Computed values

Crystal & Symmetry & System & experiment & Theory & Theoretical minimum direct energy gap [eV] \\
\hline
NbCl$_{5}$ & P2$_{1}$/c & - & NbCl5 (C2/m): band gap 2.7 eV & HSE06 & 3.286 \\
TiLa$_{2}$ZnO$_{6}$ & R$\bar{3}$ & - & TiLa2ZnO6 (P21/c): band gap 3.9 eV (powder, diffuse reflectance) & HSE06 & 4.740 \\
GaInP$_{2}$ & P3m1 & - & Ga0.5In0.5P (alloy, F-43m): band gap 1.9 eV (298 K, direct, random alloy (disordered Ga/In)) & GW (G₀W₀@PBE) & 1.372 \\
PbSnSeTe & R3m & -1.2% biaxial strain in the (0001) plane & - & LDA & 0.214 \\